{"formula": "NbSiC2", "sg": "P3m1", "xc": "PW91", "electronic DOS in a window of about ±0.4 eV centered on the Fermi energy [states/eV per atom]": 0.358}
{"formula": "wurtzite InSb", "sg": "P63mc", "xc": "PBE+D3(BJ)", "cell volume per atom [Å³/atom]": 35.4, "expt.": "InSb (F-43m): volume 33.98 Å³/atom (diffraction)"}
{"formula": "Li4HgGeO4", "sg": "C2/m", "xc": "MACE-MPA-0 (machine-learned potential)", "cell volume per atom [Å³/atom]": 11.4}
{"formula": "rock salt GaP", "sg": "Fm-3m", "case": "at 1.5 GPa", "xc": "rev-vdW-DF2", "calculated energy band gap [eV]": 0.00, "expt.": "GaP (zincblende, F-43m) at ambient pressure: band gap 2.3 eV (300 K)"}
{"formula": "ScSbSeTe2", "case": "ultrathin sheet, uniaxial Δa/a0 = +1% at fixed transverse dimensions, with a the shortest lattice vector", "xc": "GGA-PBE", "mean nearest-neighbour (NN) spacing [Å]": 2.907, "vertical distance between the top and bottom atoms [Å]": 6.859, "shortest bond length from Sb to its first coordination sphere [Å]": 2.964, "largest Sb–ligand distance in the first coordination shell [Å]": 3.077}
{"formula": "Fe2Co3PtNi6", "sg": "Pm", "case": "+2% biaxial strain in the (010) plane", "xc": "EAM (force field)", "cell volume per atom [Å³/atom]": 11.3}
{"formula": "PdIn", "sg": "R-3m", "xc": "r²SCAN+rVV10", "E_form [eV per atom]": -0.44, "expt.": "PdIn (Pm-3m): formation enthalpy -122.8 kJ/mol (powder, 320 K, liquid-tin solution calorimetry)"}
{"formula": "NbOTe", "sg": "Pmn21", "case": "at 20 GPa", "xc": "GGA-PBEsol", "length of lattice vector a [Å]": 3.413, "lattice parameter b [Å]": 5.060, "c [Å]": 5.388, "crystallographic density Dx [g/cc]": 8.441, "mean nearest-neighbour (NN) spacing [Å]": 2.221, "shortest bond length from O to its first coordination sphere [Å]": 1.986}